Computed values

Formula & Symmetry & Case & Theory & Result & experiment \\
\hline
triclinic Sr$_{4}$AgScTe$_{2}$O$_{12}$ & P$\bar{1}$ & - & DFT-r2SCAN & bulk modulus 130 GPa & - \\
monoclinic Li$_{4}$ScCr$_{3}$Si$_{4}$O$_{16}$ & P2 & neutral oxygen vacancy, O-rich & r2SCAN+U & E$_{f}$ 6.1 eV & - \\
orthorhombic Mn$_{2}$GeO$_{6}$ & Pbcn & - & DFT-r2SCAN & shear modulus G 150 GPa; E 375 GPa & - \\
tetragonal Ca$_{15}$Rh(O$_{2}$)$_{16}$ & I4/mmm & - & PBE0 & V/N 12 Å³ per atom & - \\
double perovskite strontium magnesium tungstate & I4/m & - & DFT-r2SCAN & heat of formation -3.0 eV/atom & - \\
rhombohedral zinc zirconate (ZnZrO$_{3}$) & R3c & - & DFT-HSE06 & theoretical electronic band gap 5.5 eV & - \\
rhombohedral lanthanum cobalt oxide (LaCoO$_{3}$) & R$\bar{3}$c & - & r2SCAN+U & heat of formation -2.5 eV/atom & formation enthalpy -1232 kJ/mol (powder, 298.15 K, acid solution calorimetry) \\
spinel Y$_{2}$ZnSe$_{4}$ & - & - & DFT-r2SCAN & V/N 27 Å³ per atom & - \\